Computed values

formula, symmetry, system, theory, result, observed
Mo2Co, Fm-3m, at 3 GPa, AM05, atomic volume 14.9 Å^3/atom, -
BiMnO2S, P4mm, -, r²SCAN+rVV10, DOS within ~0.2 eV of EF 0.114 states/eV per atom; spin polarisation of the electronic states near the Fermi level 100 %; maximum site-projected spin moment 3.328 μB, -
AuHg, P63/mmc, -, PBE+D3(BJ), atomic volume 22.6 Å^3/atom, -
NbCoPb, F-43m, -, GLLB-SC, calculated lowest direct band-gap energy E_dir 1.633 eV, -
diamond cubic elemental tin, -, -, r²SCAN, DOS within ~0.2 eV of EF 0.030 states/eV per atom; GH 25.27 GPa; aggregate Young's modulus Y (VRH) 63.33 GPa; elastic stiffness constant C11 66.56 GPa; elastic stiffness constant C12 30.87 GPa; elastic stiffness constant C44 31.90 GPa, "C11 = 69 GPa (gray tin, 300 K), C12 = 29.3 GPa (inelastic neutron scattering), C44 = 36.2 GPa (gray tin); Sn (I41/amd): Young's modulus = 50 GPa (293 K, annealed); Sn (β, I41/amd): shear modulus = 18.4 GPa (293 K)"
ordered W0.5Mo0.5O3, P4mm, at 6 GPa, PBE, a-axis lattice constant 5.293 Å; unit cell dimension c 3.942 Å; D_calc 5.649 g/cm^3; nearest-neighbor distance averaged over all atoms 1.816 Å; largest W–ligand distance in the first coordination shell 1.898 Å; volume change -4.406 %, -
ordered Hf0.5Zr0.5Se2, -, 2D sheet, PBE, lowest Γ-point phonon frequency excluding acoustic modes (imaginary reported as negative) 57.00 cm⁻¹, -
HfVO4, P-4m2, -, PBE, atomic volume 10.4 Å^3/atom, -
CoNiCu2, P3m1, -, PBE, DOS within ~0.2 eV of EF 0.661 states/eV per atom; spin polarisation of the electronic states near the Fermi level -35.22 %; maximum site-projected spin moment 1.690 μB, -
γ-copper monobromide, -, +1% biaxial strain in the (111) plane, r²SCAN, average electron effective mass 0.19 m_e, "unstrained CuBr (zinc blende, F-43m): electron mass = 0.21 m_e"
2H-Si0.5Ge0.5, -, -, rSCAN, E_f 0.04 eV per atom, -
NiPdSi, F-43m, -, PBE, "D_calc 7.542 g/cm^3; nearest-neighbor distance averaged over all atoms 2.399 Å; a-axis lattice constant 5.541 Å; ⟨dNN⟩ (Ni site, 4-fold coordination) 2.399 Å", -
La2PbSnS6, P21/c, -1.2% uniaxial strain along [100], PBEsol, largest Sn–ligand distance in the first coordination shell 2.779 Å; average Poisson strain 0.413 %, -
Ga2AlAs2Sb, I-4m2, -, HSE06@PBE, calculated band gap 0.79 eV, -
TaNbVN3, P-6m2, P-6m2 order with 14% unlike pairs, PET-MAD-S 1.6 (machine-learned potential), incompressibility 289 GPa, -
CaH2O2, -, 2D sheet, PBEsol+D3(BJ), ionization potential 4.86 eV, -
CoAl5, P4/mmm, -, PBE, incompressibility 98 GPa, -
zinc-blende cadmium monosulfide, -, +0.75% uniaxial strain along [111], revPBE+D3, calculated lowest direct band-gap energy E_dir 1.422 eV, "unstrained CdS (β, zincblende, F-43m): band gap = 2.5 eV"
ZrTi6N7, C2/m, +1.6% biaxial strain in the (001) plane, GFN1-xTB (tight binding), atomic volume 9.4 Å^3/atom, -
Tm4Fe3Al16, P4/mmm, -, PBE, a-axis lattice constant 6.000 Å; unit cell dimension c 11.14 Å, -
LaScAl2O6, Imm2, +4.5% biaxial strain in the (010) plane, HSE06, calculated lowest direct band-gap energy E_dir 5.262 eV, -
ordered ZnS0.5Se0.5, P-4m2, -, Stillinger-Weber (force field), total-energy difference E − E_P3m1 -1.91 meV/atom, -
h-BN-type magnesium monoxide, -, -, r²SCAN, calculated band gap 4.03 eV, MgO (Fm-3m): band gap = 7.77 eV
ordered In0.5Ga0.5P0.5As0.5, R3m, -, r²SCAN, atomic volume 24.3 Å^3/atom, -